Calculated properties

ordered Cd0.2Zn0.8Te (space group I-4), temperature: 300, mass of: Cd, mass: 65.4
functional: Boltzmann equation in the hybrid HSE06, with Cd's mass set to 65.4
direction-averaged lattice thermal conductivity κ_lat at 300 K from the HSE06 phonon BTE with one element's atomic mass altered: 12.81 W/(m·K)
maximum directional κ_lat at T = 300 K from the phonon BTE with HSE06 force constants and an artificial mass for one element: 12.85 W/(m·K)
smallest principal value of the HSE06 BTE lattice thermal conductivity tensor at 300 K with the mass of one element artificially altered: 12.73 W/(m·K)
lattice thermal conductivity anisotropy ratio κ_max/κ_min at 300 K (BTE, HSE06, one element's mass changed): 1.01
average isotopically pure lattice thermal conductivity at 300 K (BTE, HSE06, atomic mass of one element changed): 13.10 W/(m·K)
average phonon linewidth-to-frequency ratio at 300 K from the HSE06 Boltzmann transport equation with the mass of one element altered: 1.05 %

Hg2CdTe3 (space group Cc), temperature: 300, mass of: Cd, mass: 200.6
functional: Boltzmann equation in r2SCAN+rVV10, with Cd's mass set to 200.6
remark: without scattering by electrons
average lattice thermal conductivity at 300 K (BTE, r2SCAN) with the atomic mass of one element changed: 0.66 W/(m·K)
largest principal value of the r2SCAN BTE lattice thermal conductivity tensor at 300 K with the mass of one element artificially altered: 0.69 W/(m·K)
lowest directional κ_L at 300 K (r2SCAN, phonon BTE, mass of one element altered): 0.62 W/(m·K)
ratio of maximum to minimum directional lattice thermal conductivity at 300 K from the Boltzmann transport equation with r2SCAN and an altered atomic mass for one element: 1.11
κ_lat (avg., isotopically pure, 300 K, r2SCAN-BTE, mass of one element modified): 0.67 W/(m·K)
lattice thermal conductivity along the a axis at 300 K from the Boltzmann transport equation in r2SCAN with the atomic mass of one element changed: 0.68 W/(m·K)

AgBSe2 (space group I-42d)
functional: r2SCAN+rVV10 with the gap of HSE06, with independent particles
largest principal refractive index at 1550 nm: 2.85

Sc5P3 (space group P6_3/mcm)
functional: r2SCAN+rVV10
remark: the magnetic order is undecided
total magnetic moment per atom: 0.00 Bohr magnetons per atom

chalcopyrite BeSiAs2
functional: derived from AMSET without the carriers' screening of phonons (r2SCAN's bands fitted to HSE06's, with spin-orbit coupling), and from the phonons' Boltzmann equation (r2SCAN)
peak n-type ZT at 600 K with the lattice thermal conductivity scaled from 300 K: 0.063

ZnCa2Si3 (space group Fmmm)
functional: r²SCAN
square root of the Fermi-surface average of v_F²: 5.68 10⁵ m/s
unscreened plasma frequency along a: 4.31 eV
ω_p (E ∥ b): 2.36 eV
c-axis plasma energy ħω_p: 3.91 eV

ordered ScSe0.2S0.8 (space group R-3m)
functional: phonons alone in r2SCAN, at 300 K
electron λ_mfp (300 K, r2SCAN): 2.4 nm

Nb5TiC5 (space group C2/m)
functional: r²SCAN
ΔH_f: -0.72 eV atom⁻¹

tetragonal Nb5Ge3
functional: r²SCAN
energy width of the hyperbolic regime: 0.00 eV
CIELAB chroma: 3
L* value: 78
red–green coordinate a*: 1
b* color value (+ yellow, − blue): 3
minimum ħω_p over polarizations: 2.83 eV

CrZrO4 (space group I41/amd)
functional: r2SCAN+U
D_calc: 5.82 g/cm3
signed distance to the hull of all other phases (positive above): 263 meV per atom

wurtzite LaN (space group P63mc)
functional: r2SCAN+rVV10
κ_lat along the a axis at 300 K from the phonon Boltzmann equation in r2SCAN: 22.86 W/(m·K)
b-axis κ_l at T = 300 K obtained by solving the BTE with the r²SCAN functional: 22.86 W/(m·K)
κ_L along c at 300 K (r2SCAN-BTE): 33.23 W/(m·K)
phonon mean free path at 50% cumulative lattice thermal conductivity at 300 K (BTE, r2SCAN): 59.3 nm
average LTC at 300 K excluding isotope scattering, from r2SCAN Boltzmann transport calculations: 26.32 W/(m·K)
4ph scattering rate Γ_4ph normalised by the total rate for heat-carrying modes at 300 K (BTE with r2SCAN force constants): 4.6 %

AlRh2Ca2 (space group C2/c)
functional: r²SCAN
shear modulus G: 33 GPa
elastic modulus: 86 GPa

Tb2Mo2C3 (space group C2/m)
functional: r²SCAN
B_0: 165 GPa

rosiaite-type calcium metaantimonate
functional: r2SCAN+rVV10
volume per atom: 13.2 Å^3/atom
experiment: volume = 13.27 Å³/atom (294 K, diffraction)

ZrTiW4 (space group F-43m)
functional: r²SCAN
ΔH_f: -0.04 eV atom⁻¹

TaSb3O7 (space group P1)
functional: r2SCAN+rVV10
ΔH_f: -1.90 eV atom⁻¹